Computed values

Q: What does PET-MAD-S 1.6 (machine-learned potential) give for InPdTi6 (space group Pm-3, No. 200)?
A: The longitudinal speed of sound in a polycrystal is 5.530 km/s, the transverse speed of sound in a polycrystal is 3.008 km/s and the elastic Debye temperature is 389.4 K.

Q: What does MACE-MPA-0 (machine-learned potential) give for PtCuAl6 (space group P4/mmm)?
A: The energy of formation is -0.3 eV per atom.

Task: estimate the MACE-MPA-0 (machine-learned potential) result for PtHfSi (space group Imm2, No. 44).
Answer: bulk modulus 191 GPa

Task: estimate the r2SCAN result for Cu2Au2Ba3As4 (space group P-3m1, No. 164).
Answer: lowest optical phonon at the zone centre (negative if imaginary) 18.37 cm⁻¹

Task: estimate the SevenNet-l3i5 (machine-learned potential) result for Al2In4AsPSb4 (space group C2, No. 5) (pressure: 1 GPa).
Answer: lowest optical phonon at the zone centre (negative if imaginary) 34.63 cm⁻¹

Q: What does PBEsol give for SrZn2O3 (space group Immm) (remark: without LO-TO splitting)?
A: The top optical phonon is 580 cm⁻¹.

Task: estimate the PET-MAD-S 1.6 (machine-learned potential) result for ZnLiCsF6 (space group P312, No. 149) (in the unit cell of CsLiHgF6) (remark: without LO-TO splitting).
Answer: top optical phonon 458 cm⁻¹

Task: estimate the SevenNet-0 (machine-learned potential) result for SrCrGe (space group P4/nmm) (remark: not the ground state).
Answer: volume 26 Å³ per atom

Q: What does HSE06 give for ZnPb3S4 (space group P4/mmm, No. 123)?
A: The volume is 25 Å³ per atom.

Task: estimate the r2SCAN+rVV10 result for FeV2NbTi2 (space group C2/m, No. 12) (-3% isotropic strain within the (100) plane).
Answer: calculated band gap 0.0 eV

When Al0.2In0.8P (P63mc) is measured, the band gap is 1.8 eV (nanostructure, 300 K, broad cathodoluminescence peak assigned to the shell).
Task: estimate the HSE06 result for AlIn4P5 (space group I-4m2, No. 119).
Answer: calculated band gap 1.8 eV

Task: estimate the HSE06 result for SnZn2Se4 (space group P-42m, No. 111).
Answer: calculated band gap 1.4 eV